ordered K2Se0.5Te0.5 (11-20) surface in R-3m, slab thickness = 5.6 Å; DFT-PBE; electron affinity (EA) 1.72 eV
ceria (CeO2), (111) surface plane, slab thickness = 6.2 Å; DFT-PBE; electron affinity (EA) 4.51 eV; vs observed: CeO2 (Fm-3m): electron affinity 4 eV (from conduction band minimum versus vacuum)
wurtzite copper(I) chloride (11-20) surface in P63mc, slab thickness = 3.7 Å; DFT-PBEsol; electron affinity (EA) 3.22 eV
chalcopyrite copper gallium sulfide (110) surface in I-42d, slab thickness = 7.5 Å; DFT-PBEsol; electron affinity (EA) 4.01 eV
α-germanium selenide, two-dimensional crystal, number of layers: 3; PBE0@PBE; electron affinity (EA) 3.13 eV; vs observed: GeSe (Pnma): electron affinity 4.27 eV (ionisation energy less the band gap)
CdSiCS (11-20) surface in P3m1, slab thickness = 6.7 Å; AM05; electron affinity (EA) 3.63 eV
gallium aluminum antimonide GaAl2Sb3 in Cm, (010) surface plane, slab thickness = 19.6 Å; DFT-PBEsol; electron affinity (EA) 4.21 eV
PbCdSSe in R3m, (11-20) surface, 4.2 Å film; DFT-PBEsol; electron affinity (EA) 3.53 eV
c-silicon (001) surface, d_slab = 13.7 Å, hydrogen termination; vdW-DF-cx; electron affinity (EA) 3.96 eV
calcium telluride, (110)-oriented slab, thickness ~9 Å, Cd replacing the outermost Ca atoms; DFT-HSE06; electron affinity (EA) 4.99 eV
β-Sn3N4 in P63/m, (0001) surface, 8.6 Å film; DFT-PBEsol; electron affinity (EA) 5.74 eV
1T-HfS2 in P-3m1, sheet, 3 layers; HSE06@PBE; electron affinity (EA) 4.78 eV
ordered MoSe1.5S0.5, two-dimensional crystal; DFT (LDA) (remark: doubtful); electron affinity (EA) 3.91 eV
vacancy-ordered double perovskite cesium tin(IV) iodide (111) surface, slab thickness = 7.0 Å; PBE0@PBE; electron affinity (EA) 4.67 eV
ordered Sn0.25Si0.25Ge0.5 (100) surface in C2/m, d_slab = 6.8 Å, hydrogen termination; DFT (LDA); electron affinity (EA) 4.34 eV
rock salt magnesium selenide (110) surface in Fm-3m, slab thickness = 9.7 Å; vdW-DF; electron affinity (EA) 4.11 eV
GaAl2PAs2 in P3m1, (11-20) surface, 4.0 Å film; HSE06@PBE; electron affinity (EA) 3.43 eV
ordered NaCl0.6Br0.4 (100) surface in C2/m, slab thickness = 9.1 Å; HSE06@PBE; electron affinity (EA) 1.75 eV
GeBiSbTe4 in Pm, sheet, 1 layer; HSE06@PBE (remark: doubtful); electron affinity (EA) 4.66 eV
sellaite (magnesium fluoride), (100) surface plane, slab thickness = 9.4 Å; DFT-PBE; electron affinity (EA) 3.14 eV
Sr2MgB2O6 (100) surface in C2/m, slab thickness = 7.9 Å; PBE0@PBE; electron affinity (EA) 0.62 eV
gallium aluminum phosphide Ga2AlP3 in P3m1, (11-20) surface plane, slab thickness = 5.8 Å; DFT-PBE; electron affinity (EA) 4.99 eV
ordered InSe0.5S0.5 in P-3m1, two-dimensional crystal, layer number N = 1; PBE0 (remark: doubtful); electron affinity (EA) 3.77 eV
lanthanum copper oxysulfide (100) surface in P4/nmm, slab thickness = 8.0 Å; RPBE; electron affinity (EA) 2.15 eV